Calculated properties

Within PET-OMat-S (machine-learned potential), Cu4Ni5Rh (P4/mmm, no. 123) is found to have a formation energy of 0.0 eV per atom.

A15 Cr3Rh ((001) biaxial strain, ε = -1%) was studied in HISS, where its theoretical band gap equals 0.0 eV. Experimentally, unstrained Cr3Rh (A15, Pm-3n) has a band gap of 0 eV (a metal, no gap).

CaMg2La (Fm-3m) was studied in DFT-HSE06, where its theoretical band gap equals 0.0 eV.

Within DFT-PBEsol, N5RuZr5 (C2/m, no. 12) (+3% uniaxial strain parallel to [100]) is found to have a theoretical band gap of 0.0 eV.

Within DFT-r2SCAN, BaCu2S2 (I4/mmm) (+1.5% uniaxial strain along [110]) (remark: doubtful: the differences between the cells may be largely numerical noise or rounding; without LO-TO splitting) is found to have a highest zone-center phonon frequency of 296 cm⁻¹.

NiAs-type vanadium monosulfide (at 10 GPa) was studied in DFT-r2SCAN, where its change in volume equals -5.180 %.

Within DFT-PBEsol, CuPN2 (I-42d) (-1.2% biaxial strain in the (001) plane) is found to have a volume of 9 Å³ per atom.

Ag2Au3CuIn4Sn2 (Fmm2, no. 42) was studied in DFT-HSE06 (remark: doubtful), where its density of states within about 0.4 eV of the Fermi level equals 0.351 states/eV per atom.

Within DFT-HSE06, B4P2AsSb (P3m1) (remark: doubtful: it includes the strain energy of another functional's geometry) is found to have a formation energy of -0.1 eV per atom.

C22H12S2 (P21, no. 4) (at 4 GPa) was studied in SevenNet-0+D3(BJ) (machine-learned potential), where its volume equals 8 Å³ per atom. Measurements on C22H12S2 (P21) at ambient pressure find a volume of 10.66 Å³/atom (293 K, diffraction).

Al8Nb (I4/mmm, no. 139) was studied in DFT-HSE06, where its density of states within about 0.2 eV of the Fermi level equals 0.460 states/eV per atom, its elastic constant C11 equals 85.98 GPa, its elastic constant C12 equals 123.9 GPa, its elastic constant C13 equals 75.59 GPa, its elastic constant C33 equals 157.7 GPa and its elastic constant C44 equals 3.35 GPa.

C2SiTi (P63mc, no. 186) (-0.75% uniaxial strain parallel to [11-20]) was studied in vdW-DF2, where its theoretical smallest direct gap equals 1.245 eV.

Ag3Au3CuIn5 (P3m1, no. 156) was studied in DFT-HSE06, where its density of states within about 0.4 eV of the Fermi level equals 0.333 states/eV per atom.

Within r2SCAN+D3(BJ), C8H9N3O2Se2 (P-1) is found to have a density of 2.195 g/cm³, a mean distance to the nearest neighbour of 1.249 Å, a lattice constant a of 7.389 Å, a lattice constant b of 8.334 Å, a lattice constant c of 8.478 Å and a mean distance from the Se site to its first shell of neighbours of 1.796 Å.

Within DFT-r2SCAN, In2AlSe4 (I-4) (+0.75% biaxial strain in the (001) plane) is found to have a strain normal to the (001) plane of -1.286 %.

C18H10Cl2O2S2 (P-1, no. 2) (at 2 GPa) was studied in mBJ (remark: doubtful), where its mean electron effective mass equals 5.33 electron masses.